Calculated properties

When the HfZr2CN2(001) surface (Immm) (film thickness 19.6 Å) is calculated with vdW-DF-cx, the WF is 2.14 eV.

We ran PBE+D3(BJ) on a free-standing 2D crystal of Mo2S2SeTe (Cm) (thickness 1 layer) and found that its cleavage energy Ecl is 0.62 J/m².

When the (010) surface of VW3 (Cmmm) (11.1 Å film) is calculated with r²SCAN, the N(E) within ~0.2 eV of EF is 0.705 states/eV per atom.

We ran GGA-PBE on the Nb2WMo2(101) surface (I4/mmm) (film thickness 6.3 Å) and found that its N(E) within ~0.2 eV of EF is 1.083 states/eV per atom.

When the L10 FePt(110) surface (film thickness 9.5 Å) is calculated with GGA-PBE (remark: doubtful: it includes the strain energy of another functional's geometry), the surface formation energy is 2.29 J/m².

When a free-standing 2D crystal of Sb2Ge3O9 (P63/m) (2L) is calculated with PBEsol+D3(BJ), the computed bandgap is 3.41 eV.

We ran PET-OMAD-S (machine-learned potential) on InGa2AlSbAs3 (Cm) and found that its bulk elastic modulus is 57 GPa.

We ran DFT-LDA on Ta2NbC3 (P-3m1) and found that its N(E) within ~0.2 eV of EF is 0.297 states/eV per atom, its shear modulus (VRH average) is 232.0 GPa, its Hill Young's modulus EH is 570.7 GPa, its C11 is 645.8 GPa, its C12 is 181.2 GPa and its C13 is 229.4 GPa.

We ran r²SCAN on rock-salt AlAs (remark: doubtful) and found that its N(E) within ~0.4 eV of EF is 0.284 states/eV per atom.

We ran DFT-LDA on the zinc-blende CdTe(110) surface (film thickness 4.7 Å) and found that its computed direct band gap is 2.036 eV. Measurements on bulk CdTe (F-43m) find a band gap of 1.45 eV (bulk).

When hexagonal La2O3 is calculated with PBE+D4 (remark: doubtful: it includes the strain energy of another functional's geometry), the enthalpy of formation is -3.58 eV/atom. Measurements on it find a formation enthalpy of -1794.2 kJ/mol (hexagonal).

When a (100)-oriented slab of CoFe (with a thickness of about 8 Å) is calculated with GGA-PBE, the lattice parameter a is 4.004 angstrom, the cell length b is 4.046 angstrom, the mean NN distance is 2.398 angstrom and the thickness between the outermost atoms is 7.008 angstrom.

We ran r²SCAN on demicheleite-(I) (BiSI) and found that its lattice parameter a is 8.777 angstrom, its cell length b is 4.197 angstrom and its unit cell dimension c is 10.67 angstrom. When BiSI (Pnma) is measured, a = 8.46, b = 4.14, c = 10.15 Å (diffraction, on the paper's own axes).

When RuCoAl2 (P4/mmm) is calculated with SevenNet-0 (machine-learned potential), the shear modulus (VRH average) is 55.78 GPa, the Hill Young's modulus EH is 152.7 GPa, the C11 is 253.3 GPa, the C12 is 169.6 GPa, the C13 is 168.2 GPa and the C33 is 231.4 GPa.

When the point defect Mg_i^{0} in cubic RbMgH3 (40-atom supercell, referenced to the pure elements) is calculated with PET-OMat-S (machine-learned potential), the formation energy E_f is 4.45 eV.

When the PdSe2(001) surface (Pa-3) (film thickness 6.3 Å) is calculated with r²SCAN, the conduction band minimum below the vacuum level is 5.22 eV. In experiments on PdSe2 (Pbca), the electron affinity is 4.35 eV (nanostructure, 10.5 nm thick nanosheet).

We ran PET-OMat-S (machine-learned potential) on a neutral Si-on-Ge antisite (site 2 of 2) in GeSi6 (Cm) (42-atom cell, Si-rich) and found that its formation energy E_f is -0.02 eV.

When the hexagonal CdSe(10-10) surface (film thickness 14.9 Å) is calculated with HSE06@PBE, the ionisation energy is 6.21 eV. Experiment gives CdSe (wurtzite, P63mc) an ionisation energy of 6.62 eV (photothreshold).

When the point defect V_Zn^{0} (site 1 of 2) in Zn2SiGeAs4 (I-4) (supercell size: 40 atoms) is calculated with r²SCAN, the average outward displacement of the defect's nearest neighbors is -0.219 angstrom and the largest displacement of a host atom is 0.231 angstrom.

When a (10-11) film of Li3Al2 (about 11 Å thick ({411} on the underlying cubic axes)) is calculated with rSCAN, the N(E) within ~0.2 eV of EF is 0.284 states/eV per atom.

When Ca4F6BrCl (Pm) is calculated with r²SCAN (remark: doubtful: it includes the strain energy of another functional's geometry), the enthalpy of formation is -3.78 eV/atom.

We ran DFT-LDA on the BC8 Ge(110) surface (H-terminated 4.9 Å slab) and found that its conduction band minimum below the vacuum level is 3.14 eV.

We ran PBEsol+D3(BJ) on the (111) surface of Cs2SnI6 (Fm-3m) (20.0 Å film) (remark: doubtful: it includes the strain energy of another functional's geometry) and found that its surface formation energy is 0.20 J/m².

We ran GGA-PBE on the ordered Ge0.25Si0.75(100) surface (P2/m) (H-terminated 6.4 Å slab) and found that its distance between the slab's top and bottom atomic planes, not counting H is 3.941 angstrom and its closest contact distance among atoms other than hydrogen is 2.358 angstrom.

We ran r²SCAN on the ScAgGe(10-10) surface (P-62m) (film thickness 9.8 Å) and found that its N(E) within ~0.2 eV of EF is 0.503 states/eV per atom.

When MnCoBi2Sb2 (Pm) is calculated with GGA-PBE (remark: doubtful: the cell and its end members may not have kept one structure), the mixing energy relative to MnCoSb4 and MnCoBi4 in the P2/m structure is 7.516 meV/atom.

We ran GGA-PBE on the D1a MoNi4(110) surface (film thickness 8.1 Å) and found that its surface formation energy is 2.51 J/m².

We ran GGA-PBE on the ordered Hf0.5Zr0.5C(10-10) surface (R-3m) (film thickness 5.7 Å) and found that its WF is 4.01 eV.

When TaVO5 (P21/m) is calculated with r²SCAN, the lattice parameter a is 3.930 angstrom, the cell length b is 3.714 angstrom, the unit cell dimension c is 12.36 angstrom, the density ρ is 5.741 g/cc, the mean NN distance is 1.784 angstrom and the β (conventional cell) is 90.14 °.

When a free-standing 2D crystal of ordered GaSe0.5S0.5 (R3m) (thickness 1 layer) is calculated with PBE+D3(BJ), the cleavage energy Ecl is 0.29 J/m².

We ran HSE06@PBE on the point defect S_I in matlockite-type BaFI (P4/nmm) (substituted fraction x = 1/8) and found that its computed maximum gap around the Fermi energy is 3.124 eV, its computed energy gap between occupied and unoccupied states is 1.803 eV, its total spin moment ms of the cell is 1 μ_B and its maximum site-projected spin moment is 0.439 μ_B.

We ran r²SCAN on HfZr3Se2S6 (C2) (remark: doubtful) and found that its reciprocal of the direction-averaged inverse hole effective mass is 0.815 m_e.